Calculations on the (11-20) surface of K2PbSnAs2 (P3m1) (4.2 Å film) with rev-vdW-DF2 yield an electron affinity of 2.69 eV.

Calculations on an isolated sheet of Ga3SSeTe (Cm, monoclinic) (1 ML) with r²SCAN (remark: doubtful) yield an electron affinity of 3.57 eV.

With HSE03, we obtain for a (11-20)-oriented surface of ordered Mg0.2Cd0.8Se0.4Te0.6 (R3m, rhombohedral) (slab thickness = 8.9 Å) an electron affinity of 3.84 eV.

Calculations on a (010)-oriented surface of PdSrTe3Zr (P21/m, monoclinic) (slab thickness = 8.2 Å) with HSE yield an electron affinity of 3.60 eV.

Calculations on a (10-10)-oriented surface of HfMgN2 (R-3m, rhombohedral) (slab thickness = 3.7 Å) with GGA-PBEsol yield an electron affinity of 3.23 eV.

With N12-SX, we obtain for an isolated sheet of ordered Sn0.5Ge0.5Bi2Te4 an electron affinity of 3.96 eV.

With HSE06+D3(BJ), we obtain for an isolated sheet of BiSbSeTe2 (R-3m, rhombohedral) (3-layer) (remark: doubtful) an electron affinity of 4.45 eV.

With GGA-PBEsol, we obtain for the (010) surface of RbBr2Cl (Cm) (12.8 Å film) an electron affinity of 4.30 eV.

With r²SCAN+rVV10, we obtain for a (010)-oriented surface of AgCs2CuO4 (Amm2, orthorhombic) (slab thickness = 10.4 Å) an electron affinity of 2.55 eV.

Calculations on a (010)-oriented surface of CaMg2S3 (Immm, orthorhombic) (slab thickness = 10.8 Å) with SCAN+rVV10 yield an electron affinity of 1.75 eV.

With HLE17, we obtain for a (100)-oriented surface of strontium dioxide (SrO2) (Immm, orthorhombic) (slab thickness = 10.5 Å) an electron affinity of 1.92 eV.

Calculations on an isolated sheet of ordered Sb2S0.5Te2.5 (Cm, monoclinic) (2-layer) with GGA-PBEsol (remark: doubtful) yield an electron affinity of 4.31 eV.

With GGA-PBEsol, we obtain for an isolated sheet of F6MoZn an electron affinity of 5.81 eV.

Calculations on a (010)-oriented surface of ordered PbS0.5Se0.5 (Fmmm, orthorhombic) (slab thickness = 15.0 Å) with r²SCAN+rVV10 yield an electron affinity of 3.56 eV.

With BLYP+D3(BJ), we obtain for a (110)-oriented surface of ordered Mg0.5Cd0.5Te (Pmc21, orthorhombic) (slab thickness = 15.8 Å) an electron affinity of 3.41 eV.

With r²SCAN, we obtain for a (11-20)-oriented surface of CdPbS3Sn (P3m1, trigonal) (slab thickness = 6.0 Å) an electron affinity of 4.19 eV.

With HSE, we obtain for a (100) slab of ClEuO3Ti (≈9 Å thick, O → Se substitution at the outermost O sites) an electron affinity of 6.07 eV.

With GGA-PBEsol, we obtain for the (11-20) surface of MgBe2P2 (P-3m1) (9.1 Å film) an electron affinity of 4.01 eV.

Calculations on the (100) surface of YAgS2 (C2) (16.6 Å film) with r²SCAN+D3(BJ)-ATM yield an electron affinity of 4.44 eV.

With GGA-PBEsol, we obtain for an isolated sheet of ordered Zr0.5Ti0.5S2 an electron affinity of 5.72 eV.

As measured, SnSe (orthorhombic (GeS-type, Pnma)) has an electron affinity of 4.03 eV ((100) face, photoemission plus optical absorption). With mBEEF, we obtain for a (110)-oriented surface of stannous selenide (SnSe) (I4/mmm, tetragonal) (slab thickness = 9.1 Å) an electron affinity of 4.19 eV.

With HSEsol, we obtain for a (001)-oriented surface of PbTe2 (Pa-3, cubic) (slab thickness = 11.4 Å) an electron affinity of 3.74 eV.

With r²SCAN+rVV10, we obtain for an isolated sheet of chromium thiochloride (CrSCl) (Pmmn, orthorhombic) (2-layer) an electron affinity of 5.73 eV.

With TASK, we obtain for a (101)-oriented surface of copper aluminum selenide (CuAlSe2) (P42/m, tetragonal) (slab thickness = 16.7 Å) an electron affinity of 2.85 eV.